Calculated properties

According to hybrid DFT (HSE06), tetragonal FeO (I$\bar{4}$m2, tetragonal) has a total magnetic moment per atom of 0.00 μB/atom.
According to DFT (r2SCAN), orthorhombic MnCs$_2$Se$_2$ (Ibam, orthorhombic) has a total magnetic moment per atom of 1.00 μB/atom.
According to DFT (r2SCAN), FeLi3 (Pm-3m) has a total magnetic moment per atom of 0.77 μB/atom.
According to DFT (PBE), NdAlGe (I41md) has a total magnetic moment per atom of 1.16 μB/atom. Experiment gives it a saturation moment per atom of 0.9333 μB (noncentrosymmetric tetragonal I4_1md, single crystal, in a saturating field, 2 K, magnetometry).
At the AM05 level, rhombohedral Cr$_2$CN (R$\bar{3}$m, rhombohedral) (AFM, alternating (11$\bar{2}$0) planes) shows a total magnetic moment per atom of 0.01 μB/atom.
At the rev-vdW-DF2 level, trigonal MoWV$_2$Te$_8$ (P3m1, trigonal) shows a total magnetic moment per atom of 0.14 μB/atom.
At the DFT-LDA level, tetragonal ZnMn$_6$GeC$_2$ (P4/mmm, tetragonal) (+1.5% uniaxial strain parallel to [001]) shows a total magnetic moment per atom of 0.72 μB/atom.
According to optB88-vdW, triclinic FeC$_2$N$_2$S$_2$ (P$\bar{1}$, triclinic) (+0.8% biaxial strain parallel to (001)) has a total magnetic moment per atom of 0.00 μB/atom.